| formula | space group | system | theory | volume [Å³ per atom] | experiment |
|---|---|---|---|---|---|
| tetragonal NaGe5 | P-42_1m | +2% uniaxial strain along [110] | PBEsol | 20.8 | - |
| alpha-silicon nitride | - | +1.6% uniaxial strain along [0001] | GFN1-xTB (tight binding) | 11.5 | unstrained Si3N4 (P31c): volume 10.49 Å³/atom (diffraction) |